DFT-r2SCAN gives hexagonal LuMgCu (P-62m, no. 189) a mean atomic volume of 20 A^3/atom.

DFT-PBEsol gives orthorhombic Ru3As2P (Pnma, no. 62) a mean atomic volume of 14 A^3/atom.

DFT-r2SCAN predicts that rhombohedral ordered Hf0.5Ti0.5O2 (R3, no. 146) has a net magnetization of 0.0 μ_B/atom.

r²SCAN+rVV10 gives orthorhombic Pb3Ti2O7(100) (Cmc2_1, no. 36) (against: water) a semilocal IP of 4.80 eV and an EA (semi-local DFT) of 2.18 eV.

DFT-r2SCAN gives orthorhombic Ti3Ni4Si4(121) (Immm, no. 71) (no spin) a surface energy γ of 2.0 J/m².

DFT-r2SCAN gives Sc2GaAlTe6 (Pmn21) a net magnetization of 0.0 μ_B/atom.

In the lab, In0.25Ga0.75N (alloy, wurtzite, P63mc) shows a band gap of 2.71 eV (film, spectroscopic ellipsometry). In the lab, In0.25Ga0.75N (alloy, P63mc) shows a band gap of 2.55 eV (film, 105 nm, 295 K, optical transmission). DFT-HSE06 predicts that orthorhombic ordered In0.25Ga0.75N (Pmn2_1, no. 31) has a theoretical lowest direct bandgap of 2.34 eV and a theoretical E_gap with SO coupling of 2.33 eV.

DFT-HSE06 predicts that rhombohedral AlV3O6 (R-3, no. 148) has a theoretical lowest direct bandgap of 3.14 eV.

DFT-r2SCAN predicts that rhombohedral GaRhO3(0001) (R-3, no. 148) has a surface energy γ of 1.1 J/m².

DFT-HSE06 gives triclinic TiB4O2N4 (P-1, no. 2) a theoretical electronic band gap of 1.8 eV.

DFT-r2SCAN predicts that cubic Zn(IO3)2(100) (Pa-3, no. 205) has a surface energy γ of 0.3 J/m².

r²SCAN+U predicts that rhombohedral FeVO3 (R-3, no. 148) has a theoretical lowest direct bandgap of 0.76 eV.

r²SCAN+rVV10 gives V2O3(SO4)2 (C2) an elastic shear modulus of 33 GPa and a tensile modulus of 80 GPa.

DFT-r2SCAN gives CoAl5 (I4/mcm) a r.m.s. velocity on the Fermi surface of 4.10 10⁵ m/s, a plasma energy along the a direction of 2.86 eV, an ω_p (E ∥ b) of 2.86 eV and a plasma frequency ω_p along c of 2.14 eV.

HSE06+D3 predicts that orthorhombic GaSbO3 (Pnma, no. 62) has a theoretical electronic band gap of 2.8 eV.

r²SCAN+rVV10 predicts that tetragonal CsNi4Rh4Zn2As4 (P4/mmm, no. 123) (remark: the magnetic order is undecided) has a net magnetization of 0.0 μ_B/atom.